First-principles data

Calculations on Ca3AgRuO6 (C2) with r²SCAN yield a volume of 13.9 Å³ per atom.
Calculations on LiCo2F6 (P312) with r2SCAN+U yield a volume of 10.4 Å³ per atom.
With r²SCAN, we obtain for BaAl2H8 (R-3m) a volume of 13.2 Å³ per atom.
Calculations on spinel ZnAl2S4 with HSEsol yield a volume of 17.6 Å³ per atom. As measured, it has a volume of 17.88 Å³/atom (diffraction).
With r2SCAN+U, we obtain for LiFe2Cr3O8 (R3m) a volume of 10.3 Å³ per atom.
With GGA-PBE, we obtain for Pb2S6O6(SO4) (C2) a volume of 19.8 Å³ per atom.
Calculations on Ag3SbS4 (Cc) with r²SCAN yield a volume of 23.0 Å³ per atom.
Calculations on olivine-type Mg2SnS4 with r2SCANh yield a volume of 21.8 Å³ per atom.
Calculations on CoSb2 (Pa-3) with GGA-PBE yield a volume of 20.5 Å³ per atom.
With r2SCAN+rVV10, we obtain for YSCl (Pmmn) a volume of 26.5 Å³ per atom.
With GGA-PBE, we obtain for Li2GaAlS4 (I-4) a volume of 20.3 Å³ per atom.
Calculations on TlCuOF (I212121) with r2SCAN+rVV10 yield a volume of 15.4 Å³ per atom.
Calculations on EuSn(BO3)2 (R-3) with r²SCAN yield a volume of 11.9 Å³ per atom.
Calculations on V3N2 (I4/mmm) with GGA-PBE yield a volume of 10.0 Å³ per atom.
Calculations on kesterite Cu2ZnGeS4 with r²SCAN yield a volume of 18.5 Å³ per atom.
Calculations on Sr2NbMoO6 (P63/mmc) with r2SCAN+rVV10 yield a volume of 13.1 Å³ per atom.